Computed values

zinc-blende Si$_{0.5}$Ge$_{0.5}$, +1.2% uniaxial strain along [001] by PBEsol (remark: without LO-TO splitting) -> highest optical phonon frequency at Γ 408 cm-1 [observed: Si0.5Ge0.5 (diamond-type random alloy, Fd-3m): highest zone-centre phonon 490 cm⁻¹ (film, 300 K, Raman scattering)]
cubic Co-Fe-Al compound Co$_2$FeAl (space group Fm-3m), -1% biaxial strain in the (001) plane by r2SCAN (remark: without LO-TO splitting) -> highest optical phonon frequency at Γ 369 cm-1
CsPSSe2 (space group Immm) by PET-OMAD-S (machine-learned potential) (remark: without LO-TO splitting) -> highest optical phonon frequency at Γ 506 cm-1
cubic lithium tantalum sulfide Li$_3$TaS$_4$ (space group P-43m) by PBEsol (remark: without LO-TO splitting) -> highest optical phonon frequency at Γ 457 cm-1